| crystal | symmetry | system | method | result | lab value |
|---|---|---|---|---|---|
| Ge5Te4I | I4/mmm | - | r²SCAN+rVV10 | E_form 0.06 eV atom⁻¹ | - |
| Sc3Au3Sb4 | I-43d | - | r²SCAN+rVV10 | E_form -0.69 eV atom⁻¹ | - |
| rhombohedral Tl2Te (thallous telluride) | R-3m | - | HSE06+D3 | calculated band-gap energy 0.00 eV | - |
| orthorhombic La2Cu2O5 | Pnma | double counting: fixed, kelvin: 600 | r²SCAN+DMFT at 600 K with a fixed double counting | smaller of the magnetic-ion shares of the valence and conduction band edge states in DMFT, taken as 0 when no gap exists or a wide band sets it 0.00 % | - |
| 2H-gallium(III) antimonide | - | temperature: 300 | DFT-r2SCAN | LTC in the direction of easiest heat flow at 300 K from the phonon Boltzmann equation at the r2SCAN level 30.80 W/(m·K); average lattice thermal conductivity κL at 300 K without isotope scattering (Boltzmann transport equation, r2SCAN) 30.11 W/(m·K); Γ_4ph/Γ_total of heat-carrying phonons at 300 K (r2SCAN, BTE) 17.2 %; Λ at κ_cum/κL = 0.5 (r2SCAN phonon BTE, 300 K) 322.2 nm; aa component of the lattice thermal conductivity tensor at 300 K (BTE with r2SCAN force constants) 30.80 W/(m·K); component of the lattice thermal conductivity tensor along b at 300 K (DFT-r2SCAN, BTE) 30.80 W/(m·K) | GaSb (F-43m): thermal conductivity = 40 W/(m K) (300 K) |
| Ba6CoSc2Ta3O18 | P-6m2 | - | r²SCAN+rVV10 | mass density 7.27 g/cm^3; energy above the lowest-energy combination of other phases 23 meV per atom; cohesion energy 6.76 eV atom⁻¹ | - |
| monoclinic Ge15Si3Se28S8 | C2 | - | HSEsol | cell volume per atom 25.9 Å3/atom | - |
| Y5Ga2Pb13 | Pm | no spin | DFT-r2SCAN | cell volume per atom 27.5 Å3/atom | - |
| tetragonal SrPbZnWO6 | I-4 | gap: HSE06, wavelength: 248, period: 100, width: 30, height: 150 | Meep, on PBEsol with the gap of HSE06 | WGP extinction ratio at 248 nm 31.7 dB; WGP transmittance at 248 nm 33 % | - |
| (010)-oriented orthorhombic RbSbF4 surface | Ama2 | - | DFT-r2SCAN | ionisation energy 6.45 eV | - |
| tetragonal PaCuC2 | P4/nmm | - | DFT-r2SCAN | G 119 GPa; E-modulus 302 GPa | - |
| orthorhombic CaPtHf2O6 | Cmmm | - | r²SCAN+rVV10 | calculated band-gap energy 1.38 eV | - |